Calculated properties

Task: estimate the HSE12 result for La2AgCu (space group Pmn21).
Answer: calculated band-gap energy 0.00 eV

Q: What does HSE06 give for a neutral Al-on-Ga antisite (site 1 of 2) in GaAl2P3 (space group P3m1) (48-atom cell)?
A: The calculated largest Eg near the Fermi energy is 2.389 eV and the calculated ε(lowest unoccupied) − ε(highest occupied) is 2.389 eV.

Task: estimate the PBEsol result for Os2Si2U (space group Fmmm, No. 69).
Answer: electronic DOS in a window of about ±0.4 eV centered on the Fermi energy 1.208 states/eV per atom and maximum atom-resolved spin moment 1.395 μB

Q: What does PBEsol give for Sr5Cu2O8 (space group I4/mmm)?
A: The calculated largest Eg near the Fermi energy is 0.466 eV and the calculated ε(lowest unoccupied) − ε(highest occupied) is 0.466 eV.

Task: estimate the BEEF-vdW result for Cr substituting for Si in thortveitite (Sc2Si2O7) (space group C2/m) (1 in 8) (remark: doubtful: it includes the strain energy of another functional's geometry).
Answer: substitution energy 3.40 eV

Task: estimate the r2SCAN+rVV10 result for a neutral Bi vacancy defect (Vac_Bi) in a sheet of Bi2F8Ni (supercell of 33 atoms) (remark: doubtful).
Answer: CBM depth below vacuum 7.96 eV

As measured, Cr2O3 (R-3c) has a volume of 9.64 Å³/atom (diffraction).
Task: estimate the rigid-ion Morse (force field) result for Cr2O3 (space group Immm, No. 71) (remark: not the ground state).
Answer: cell volume per atom 10.2 Å³/atom

Q: What does HSE06 give for FeMnS3(010) surface (space group P21/m, No. 11) (thickness t = 6.5 Å) (remark: doubtful: it includes the strain energy of another functional's geometry)?
A: The E_surf is 1.00 J/m².

Task: estimate the AM05 result for KBa2TlI6 (space group R3).
Answer: calculated largest Eg near the Fermi energy 3.958 eV and calculated ε(lowest unoccupied) − ε(highest occupied) 3.958 eV

Q: What does HSE06 give for ordered CaLaAl0.5Ga0.5S4 (space group Pm, No. 6)?
A: The cell volume per atom is 23.6 Å³/atom.

Q: What does r²SCAN give for Sn substituting for Ge (next to 3 Ir) in Mg4IrPdGe2 (space group P-6m2) (12.5% Sn)?
A: The a is 4.363 angstrom, the c-axis length is 8.611 angstrom, the average of the 3 shortest interatomic distances from the doping site is 2.614 angstrom and the change in average atomic volume is 1.421 %.

Q: What does LDA give for Al3As2In3Sb4 (space group Cm, No. 8) (remark: doubtful: it includes the strain energy of another functional's geometry)?
A: The formation energy from the elements is -0.16 eV atom⁻¹.

Task: estimate the optPBE-vdW result for Al3Ni2Ru3Ti2(110) surface (space group P4mm, No. 99) (thickness t = 8.5 Å) (remark: doubtful: it includes the strain energy of another functional's geometry).
Answer: E_surf 2.07 J/m²

Task: estimate the PBEsol+DMFT result for MoW2(001) surface (space group Cmcm, No. 63) (thickness t = 6.7 Å).
Answer: largest screened d-shell local moment in the paramagnetic phase 0.087 μB, max. instantaneous d moment 1.778 μB and effective mass enhancement 1.044

Q: What does AM05+SOC give for Li substituting for Al (4-fold site) in sillimanite (Al2SiO5) (space group Pnma) (1 in 8)?
A: The total spin moment per cell is 1.998 μB, the maximum atom-resolved spin moment is 0.566 μB and the largest orbital moment magnitude on any atom is 0.008 μB.

Q: What does r²SCAN give for substitutional In on the Sn site (In_Sn) (9-fold site) in LaRh6Sn4 (space group P-6m2, No. 187) (1 out of 12)?
A: The substitution energy is 0.78 eV.

Q: What does r2SCAN+SOC give for a neutral Ge-on-Si antisite in La2Rh4Ge3Si (space group P-4m2) (40-atom cell)?
A: The electronic DOS in a window of about ±0.4 eV centered on the Fermi energy is 0.566 states/eV per atom.

Task: estimate the TASK result for a neutral native Be interstitial (Be_i) in AgBeO4V (space group I-4, No. 82) (supercell of 35 atoms).
Answer: calculated largest Eg near the Fermi energy 1.368 eV and calculated ε(lowest unoccupied) − ε(highest occupied) 0.550 eV

Task: estimate the r²SCAN result for substitutional Zr on the In site (Zr_In) in hexagonal GdInO3 (1 out of 6) (remark: doubtful).
Answer: total spin moment per cell 41.66 μB and maximum atom-resolved spin moment 6.929 μB

Task: estimate the r²SCAN result for a Bi dopant on an Al site in Al$_{6}$Ge$_{5}$ (space group R$\bar{3}$c, #167) (x_Bi = 2.78%).
Answer: a 11.53 angstrom, c-axis length 11.72 angstrom, average of the 5 shortest interatomic distances from the doping site 2.894 angstrom and change in average atomic volume 1.382 %

Q: What does SevenNet-l3i5 (machine-learned potential) give for a neutral interstitial O atom (O_i) in Pd5Te (space group Cmmm, No. 65) (supercell of 36 atoms, under palladium-rich conditions)?
A: The formation enthalpy is 0.30 eV.

Q: What does r²SCAN give for Hg2Te3Zn(11-20) surface (space group P3m1, No. 156) (thickness t = 4.5 Å)?
A: The E_surf is 0.14 J/m².

Task: estimate the PBEsol result for Au2In2Pd3Sn(11-20) surface (space group R3m, No. 160) (thickness t = 6.6 Å).
Answer: mean nearest-neighbor separation 2.680 angstrom, slab thickness d between the centres of the outermost atoms 5.084 angstrom and smallest interatomic separation 2.604 angstrom

Q: What does r²SCAN give for a neutral Mn vacancy defect (Vac_Mn) in Co2Ga3Mn (space group P4/mmm, No. 123) (pure-element reservoirs, 24-atom supercell) (remark: doubtful)?
A: The formation enthalpy is 0.55 eV.